Simulation summary

C40 VSi2(0001) surface, 12.6 Å thick layer; LDA; density of states within about 0.2 eV of the Fermi level: 0.775 states/eV per atom; spin polarisation near the Fermi level: -1.73 %; largest spin moment on one atom: 0.552 μB
galena (PbS) [Fm-3m], neutral S vacancy (V_S), 32-atom host supercell, Pb-rich regime; LDA (remark: doubtful: it includes the strain energy of another functional's geometry); formation energy: 1.27 eV
ilmenite-type ZnTiO3 [R-3]; PW91; theoretical band gap: 3.01 eV [lab value: band gap 3.06 eV]
TaW [Cmmm], (010) surface, 6.9 Å film; WC (remark: doubtful: it includes the strain energy of another functional's geometry); surface energy: 3.09 J/m²
CoNiGeSi [Pmn21]; PBE; lattice constant a: 3.259 Å; lattice constant b: 5.304 Å; lattice constant c: 5.868 Å; density: 7.151 g/cm³; mean distance to the nearest neighbour: 2.306 Å; shortest distance between two atoms: 2.260 Å
Sn2S3Se, sheet; HSE06; electron affinity: 4.96 eV
GeSiO4(110) surface [C222_1], 5.0 Å thick layer; PBE; ionization potential: 8.63 eV
Sn3Se3S2O, two-dimensional (2D) nanosheet; PBE (remark: doubtful); electron affinity: 5.28 eV
HfZrGa [Ima2]; PET-OMAD-S (machine-learned potential); transverse speed of sound in a polycrystal: 2.349 km/s; elastic Debye temperature: 290.0 K
BiSb3Se6, neutral Se vacancy (site 4 of 6) in a sheet, 20-atom cell; HSE03 (remark: doubtful: the step to a band edge, which was taken from another method's bands, may not hold here); work function: 4.85 eV
NiSe [R3m]; PBEsol; volume: 15.3 Å³ per atom [lab value: NiSe (P63/mmc): volume 15.51 Å³/atom (diffraction)]
AlAs, film, in (110) orientation,, slab thickness of about 14 Å; PBEsol; electron affinity: 4.61 eV
MgCo2S4 [Fd-3m], neutral Cu at an interstitial site (Cu_i), cell size N_atoms = 28; LDA (remark: doubtful: the moment doesn't fit the electron count, so bands are partly filled on this k-mesh); net spin moment of the cell: 0.553 μB; largest spin moment on one atom: 0.350 μB
MgSnSb2 [R3m], neutral Cu at an interstitial site (Cu_i), 28-atom cell, chemical potentials of the pure elements; SevenNet-l3i5 (machine-learned potential); formation energy: 0.33 eV
InCl(100) surface [Cmcm], 4.3 Å thick layer; PBEsol; surface energy: 0.14 J/m²
TaTi5C4Si2 [P3m1]; r²SCAN; formation energy: -0.92 eV per atom